First-principles data

When irarsite (AsIrS) in P2_13 is calculated with r2SCAN meta-GGA, the density is 10.13 g cm⁻³, the mean NN distance is 2.348 angstrom, the length of lattice vector a is 5.811 angstrom and the mean distance between the arsenic site and the 4 closest atoms is 2.409 angstrom. Measurements on AsIrS (pyrite-type derivative) find a density of 10.23 g/cm³ (298 K, X-ray density). We ran DFT (PBEsol) on marcasite-type FeSe2 in Pnnm (+2% biaxial strain in the (010) plane) and found that its cell volume per atom is 16.5 A^3/atom. Experimentally, unstrained FeSe2 (Pnnm) has a volume of 16.58 Å³/atom (diffraction). When Hf4TeSe3 in C2 is calculated with PET-OMat-S (machine-learned potential), the E_f is -0.96 eV per atom. We ran rVV10 on PtSe3TaTe in Cm (-3.6% biaxial strain in the (100) plane) (remark: doubtful: the average over energy may be far from the value at the Fermi level itself, and can even change the other way) and found that its mean density of states in a window of roughly ±0.2 eV centred on EF is 0.594 states/eV per atom. When MgNbZn2 in Fm-3m is calculated with TPSS, the E_f is 0.12 eV per atom. We ran HSE06 hybrid DFT on lead metastannate in C2/m and found that its cell volume per atom is 15.0 A^3/atom. Measurements on PbSnO3 (Fd-3m) find a volume of 15.39 Å³/atom (diffraction). We ran DFT (PBEsol) on Pb3SSe2 in P-3m1 and found that its stiffness matrix element C33 is 80.15 GPa, its stiffness matrix element C44 is 49.06 GPa, its polycrystalline Poisson's ratio ν (Hill average) is 0.265, its aggregate compressional wave velocity VP is 3.449 km s⁻¹, its transverse wave speed cT in a polycrystalline solid is 1.950 km s⁻¹ and its θD from the mean sound velocity is 214.0 K. We ran DFT (PBEsol) on Cs2AuF in R-3m and found that its cell volume per atom is 33.9 A^3/atom. We ran optB88-vdW on Al4BSb5 in R3m and found that its mean density of states in a window of roughly ±0.2 eV centred on EF is 0.038 states/eV per atom. When BaK2S2 in I4/mmm is calculated with PBEsol+D3(BJ), the orientationally averaged effective hole mass (harmonic average) is 6.043 m0. When Al6Nb2Pt3Ta in Cmmm is calculated with DFT (PBEsol), the computed band-gap energy is 0.00 eV. When AgAlZr in P-6m2 (+1.5% uniaxial strain along [0001], other dimensions held) is calculated with MACE-MPA-0 (machine-learned potential), the min. optical phonon freq. at Γ (imag. as negative) is 91.24 1/cm. When AgAuBi4 in P4/mmm is calculated with PET-OMAD-S (machine-learned potential), the G_VRH is 7.63 GPa, the VRH Young's modulus is 22.00 GPa, the polycrystalline Poisson's ratio ν (Hill average) is 0.441, the aggregate compressional wave velocity VP is 2.549 km s⁻¹, the transverse wave speed cT in a polycrystalline solid is 0.826 km s⁻¹ and the θD from the mean sound velocity is 91.96 K. When PdPtTi6 in Pm-3 (+2.25% biaxial strain in the (110) plane, other dimensions held) is calculated with DFT (PBEsol), the min. optical phonon freq. at Γ (imag. as negative) is 116.1 1/cm. We ran DFT (PBEsol) on MgHg3SeTe3 in R3m (remark: without LO-TO splitting) and found that its highest-frequency Γ mode without LO–TO splitting is 236 1/cm. When LuMnNO in P4/mmm is calculated with PBEsol+DMFT (remark: not the ground state), the largest persistent d-electron local moment in the paramagnet is 4.780 μ_B and the maximum short-time (τ = 0) d-shell moment is 4.803 μ_B. We ran r2SCAN meta-GGA on AlMoZn2 in P4/mmm (+4.5% shear strain between [100] and [001]) and found that its min. optical phonon freq. at Γ (imag. as negative) is 166.8 1/cm. When GeSi2Sn3 in Imm2 is calculated with DFT (PBEsol), the min. optical phonon freq. at Γ (imag. as negative) is 43.80 1/cm. We ran HSE06 hybrid DFT on CdIn2Se2Te2 in C2 and found that its E_f is -0.60 eV per atom. We ran PBEsol+SOC on F6K2RuTi in Fm-3m (remark: doubtful) and found that its net magnetization is 0.20 μB per atom. When SbNS2Cl6 in Immm (at 1.5 GPa) is calculated with rVV10, the cell volume per atom is 23.7 A^3/atom. In the lab, SbNS2Cl6 (Immm) at ambient pressure shows a volume of 26.22 Å³/atom (diffraction). When AuBaMg2Zn in I4mm is calculated with HSE06 hybrid DFT, the mean density of states in a window of roughly ±0.2 eV centred on EF is 0.608 states/eV per atom. When Ag3Ga in Pm-3m (-1.6% biaxial strain in the (111) plane) is calculated with WC+SOC, the mean density of states in a window of roughly ±0.2 eV centred on EF is 0.316 states/eV per atom and the average band velocity magnitude at EF is 11.15 10⁵ m/s. We ran HSE06 hybrid DFT on half-Heusler RhScTe and found that its min. optical phonon freq. at Γ (imag. as negative) is 174.5 1/cm.